1. MoWS2Se2 (P3m1, No. 156), under biaxial strain of -0.5% in the (0001) plane: LDA electron band mass 0.48 m0
2. GaNiPtCu (F-43m, No. 216): MACE-MPA-0 (machine-learned potential) (remark: without LO-TO splitting) maximum zone-center phonon frequency (no LO-TO splitting) 189 cm⁻¹
3. Zn8Ag5 (I-43m, No. 217), +3% uniaxial deformation along [111]: PBEsol average volume per atom 15.3 Å³ per atom; vs expt.: unstrained Zn8Ag5 (I-43m): volume = 15.62 Å³/atom (diffraction)
4. ordered Hf0.5Zr0.5N (C2/m, No. 12), -1.5% uniaxial deformation along [001]: PET-MAD-S 1.6 (machine-learned potential) energy relative to the unstrained structure 3.540 meV per atom, uniaxial stress (tension positive) -6.552 GPa
5. SnCuF6 (R-3, No. 148), +1% uniaxial deformation along [0001]: PBEsol average transverse strain -0.643 %
6. NbW3Se5Te3 (P3m1, No. 156): rev-vdW-DF2 (remark: doubtful) DOS within ~0.4 eV of EF 0.298 states/eV per atom
7. ordered ZrS1.5Se0.5 (P3m1, No. 156): PBE+D3(BJ) mh* (harmonic average over directions) 0.303 m0
8. As2Se (I41/amd, No. 141): PET-OMAD-S (machine-learned potential) ΔHf 0.03 eV per atom
9. Ni3CoSiGe3 (Pm, No. 6): r2SCAN average volume per atom 12.8 Å³ per atom
10. Cu2NI (I-4m2, No. 119): r2SCAN theoretical band-gap energy 0.00 eV
11. AlZn (Fd-3m, No. 227): PBEsol ⟨vF⟩ 13.38 10⁵ m/s, polarization-averaged intraband plasma energy 12.08 eV, direction-averaged ρλ 5.307 10⁻¹⁶ Ω m²
12. GaInO3 (R3c, No. 161), under biaxial strain of +1.6% in the (11-20) plane: HSE06@PBE theoretical Eg (direct) 3.167 eV; vs expt.: unstrained GaInO3 (β-Ga2O3 type, C2/m): band gap = 3.3 eV (approximate)
13. Ga3ScO6 (R-3): PBEsol ΔHf -2.35 eV per atom
14. Ti2TaNbSi4 (Pmmm, No. 47): PET-OMAD-S (machine-learned potential) average volume per atom 14.9 Å³ per atom
15. aluminum nitride (F-43m, No. 216): PBE average volume per atom 10.7 Å³ per atom; vs expt.: AlN (P63mc): volume = 10.43 Å³/atom (diffraction)
16. Sn2AuNi3 (P-3m1, No. 164): MACE-MPA-0 (machine-learned potential) ΔHf -0.13 eV per atom